Calculated properties

formula; symmetry; system; method; remark; result; lab value
ordered Mg₀.₅Zn₀.₅O; Cm; -; TPSS; -; computed band gap 1.9 eV; Mg0.5Zn0.5O (alloy): band gap 4.5 eV (film)
Ge₆NbTi₂; C222; -; DFT (PBE); -; "density ρ 7.109 g/cm³; ⟨d_NN⟩ 2.679 Å; length of lattice vector a 4.973 Å; unit-cell edge length b 8.602 Å; c-axis length 6.819 Å; average of the 10 shortest interatomic distances from the Ti site 2.794 Å"; -
NaLiTaNbO6; R3; -; DFT-LDA; -; electron band mass 1.19 m₀; -
CHfNZr; P3m1; -; DFT (PBE); -; "average DOS within approximately ±0.2 eV of the Fermi level 0.318 states/eV per atom; average v_F 5.072 10⁵ m/s"; -
FeMnNi₆; P4/mmm; (001)-plane biaxial strain: -1.2%; PET-OMat-S (machine-learned potential); -; "E_strain 2.474 meV/atom; average in-plane stress (tensile positive) -3.067 GPa"; -
CdF₂; Pnma; -; DFT (PBE); without LO-TO splitting; maximum zone-center phonon frequency (no LO-TO splitting) 373 cm⁻¹; CdF2 (Fm-3m): highest zone-centre phonon 315 cm⁻¹ (300 K, Raman scattering)
GeO₄Zr; Cmmm; -; r2SCAN meta-GGA; without LO-TO splitting; maximum zone-center phonon frequency (no LO-TO splitting) 806 cm⁻¹; GeO4Zr (I41/a): highest zone-centre phonon 802 cm⁻¹ (powder, Raman spectroscopy)
HfNiGeSi; Pm; +2.4% biaxial strain in the (001) plane; DFT (PBE); -; volume per atom 16 A^3/atom; -
Cd2SSe; P-4m2; +1% uniaxial strain along [100]; PET-OMat-S (machine-learned potential); -; lowest ω_opt(Γ) (< 0 if imaginary) 48.84 cm⁻¹; -
Ca2ZnN2; I4/mmm; +1.2% uniaxial strain along [110]; DFT (PBE); -; lowest ω_opt(Γ) (< 0 if imaginary) 146.8 cm⁻¹; -
AlGa₃In₂N₆; P3m1; -; PET-MAD-S 1.6 (machine-learned potential); -; volume per atom 13 A^3/atom; -
CIn₂NTi₄; P3̄m1; [112̄0] axis strained by +3%, remaining dimensions unchanged; DFT-LDA; -; average DOS within approximately ±0.2 eV of the Fermi level 0.391 states/eV per atom; -
Nb₂Se₃; P2₁/m; (001)-plane biaxial strain: -1.5%; r2SCAN meta-GGA; -; "average DOS within approximately ±0.2 eV of the Fermi level 0.470 states/eV per atom; E_strain 4.187 meV/atom; average in-plane stress (tensile positive) -1.981 GPa"; -
HfZrN2Br2; -; sheet; HSE06@PBE; -; ionization energy 6.8 eV; -
CSiSnTi; Pmm2; -; revPBE; -; net spin moment 0.3 μB/atom; -
L10 PtZn; P4/mmm; -; DFT (PBE); -; volume per atom 15 A^3/atom; volume 14.40 Å³/atom (diffraction)
MgO₆Si₂Zn; Cm; (100)-plane biaxial strain: +1.5%; DFT-LDA; -; volume per atom 10 A^3/atom; -
Au₂HgSiTe₄; I4̄2m; -; DFT-LDA; -; ΔE_f 0.0 eV per atom; -
C₂HfTa; P4/mmm; -; optB88-vdW; -; B_0 281 GPa; -
S₄TiV; -; 2D slab; DFT-LDA; -; "average DOS within approximately ±0.2 eV of the Fermi level 0.614 states/eV per atom; spin polarization ratio near the Fermi energy 16.42 %; largest single-site spin moment (m_max) 0.316 μB"; -
ZnFeTe2; Pmmm; -; DFT (PBEsol); -; net spin moment 0.0 μB/atom; -
α-MoTe₂; -; +1% uniaxial deformation along [112̄0]; r²SCAN+rVV10; -; "E_strain 0.852 meV/atom; uniaxial stress (tension positive) 1.127 GPa"; -
C₂Na₂Pd; P3̄m1; (0001)-plane biaxial strain: -2%; DFT (PBE); doubtful; directionally averaged hole effective mass (harmonic mean) 0.823 m₀; -
ordered Sn₀.₁Si₀.₄Ge₀.₅; I4̄m2; +2% uniaxial deformation along [001]; DFT (PBEsol); doubtful: the gap is so narrow that the bands may be inverted; electron band mass 0.26 m₀; -